Formula & Symmetry & Case & expt. & Method & Remark & Ionisation energy [eV] \\
\hline
ZrSrO$_3$ & C2/c, no. 15 & (110) slab, 11.1 Å thin film & - & HSE12 & - & 5.9 \\
CsO & Cmce, no. 64 & (110) slab, 15.9 Å thin film & - & r2SCAN+D4 & - & 2.0 \\
MoZnF$_6$ & C2/m, no. 12 & isolated sheet, thickness of 2 layers & - & HLE17 & - & 9.2 \\
HgBa$_2$O$_2$Br$_2$ & C2/m, no. 12 & (010) slab, 4.2 Å thin film & - & DFT (PBEsol) & - & 5.9 \\
ordered W$_{0.5}$Mo$_{0.5}$S$_2$ & Cmm2, no. 35 & isolated sheet, thickness of 4 layers & - & r2SCAN+D3(BJ) & - & 5.4 \\
NaRbS & P4/nmm, no. 129 & (100) slab, 11.6 Å thin film & - & SCAN & - & 3.8 \\
Pb2SeTe & R3m & (11-20) surface, 4.3 Å film & - & HSEsol & - & 5.2 \\
TiSrN$_2$ & P4/nmm, no. 129 & (100) slab, 17.3 Å thin film & - & DFT (PBEsol) & - & 3.5 \\
NaKCsP & P$\bar{3}$m1, no. 164 & (10$\bar{1}$0) slab, 4.5 Å thin film & - & HLE16 & - & 1.7 \\
CaBiO2I & Cmcm & (110) surface, 5.2 Å film & - & HSE12 & - & 6.0 \\
ZrS$_2$ & R$\bar{3}$m, no. 166 & isolated sheet, thickness of 3 layers & ZrS2 (P-3m1): ionisation energy 6.9 eV (single crystal, (001) face, photoemission threshold) & DFT-LDA & - & 6.4 \\
CdV$_2$Br$_6$ & - & Ti$_{V}$ in a sheet, 1/10 substitution & - & vdW-DF-cx & - & 4.0 \\
HfCdF$_6$ & Fm$\bar{3}$m, no. 225 & (001) slab, 8.4 Å thin film & - & HISS+SOC & - & 12.3 \\
Ta$_2$Mn$_2$O$_7$ & C2/m, no. 12 & (110) slab, 10.5 Å thin film & - & HSE06 hybrid DFT & not the ground state & 7.0 \\
Ge$_2$Si & I4$_1$/amd, no. 141 & (101) slab, H-terminated 3.9 Å slab & - & r2SCAN meta-GGA & - & 5.1 \\
GaCuTe$_2$ & - & film, in (110) orientation,, ≈8-Å-thick layer & - & DFT-LDA & - & 4.9 \\
SnS$_2$ & - & isolated sheet & - & HSE06@PBE & - & 7.4 \\
ordered PbS$_{0.25}$Se$_{0.5}$Te$_{0.25}$ & P4/mmm, no. 123 & (110) slab, 15.4 Å thin film & - & r2SCAN meta-GGA & - & 4.4 \\
PbRa$_2$TeO$_6$ & Fm$\bar{3}$m, no. 225 & (110) slab, 12.3 Å thin film & - & r2SCAN meta-GGA & doubtful: the cell isn't fully relaxed & 5.2 \\
Cd3Zn2Te5 & Cm & (010) surface, 4.5 Å film & - & r2SCAN meta-GGA & - & 5.6 \\
ordered Mg$_{0.5}$Cd$_{0.25}$Hg$_{0.25}$Se & P3m1, no. 156 & (11$\bar{2}$0) slab, 8.6 Å thin film & - & HSEsol & - & 6.4 \\
CsKNa2Te2 & P-3m1 & (10-10) surface, 18.5 Å film & - & AM05 & - & 3.7 \\
HgAg$_2$GeS$_3$Te & Cm, no. 8 & (010) slab, 4.0 Å thin film & - & WC & - & 5.5 \\
α-UO3 & P-3m1 & (10-10) surface, 19.5 Å film & - & N12-SX & - & 8.4 \\
double perovskite CoFeLa$_2$O$_6$ & R$\bar{3}$, no. 148 & (11$\bar{2}$0) slab, 5.4 Å thin film & - & r2SCAN meta-GGA & - & 4.6 \\
Al$_2$Mg$_2$S$_2$Se$_3$ & - & isolated sheet & - & r2SCAN meta-GGA & - & 5.1 \\
ordered Hg$_{0.2}$Zn$_{0.8}$S$_{0.4}$Te$_{0.6}$ & R3m, no. 160 & (11$\bar{2}$0) slab, 8.3 Å thin film & - & r2SCAN meta-GGA & - & 5.5 \\
GaCd$_2$AgSe$_4$ & Cm, no. 8 & (010) slab, 6.3 Å thin film & - & HSE03 & - & 5.9 \\
CuY$_3$O$_6$ & P$\bar{1}$, no. 2 & (110) slab, 11.5 Å thin film & - & DFT (PBEsol) & - & 5.6 \\
SrSiAs$_2$ & - & film, in (110) orientation,, about 10 Å thick, orientation given in the ordered crystal's axes, with bismuth in place of the outermost arsenic & - & HLE16 & - & 5.1 \\
CsBr3 & Pnma & (010) surface, 13.1 Å film & - & r2SCAN meta-GGA & - & 6.3 \\
Al$_2$InP$_3$ & Cc, no. 9 & (010) slab, 11.9 Å thin film & - & HISS & - & 6.3 \\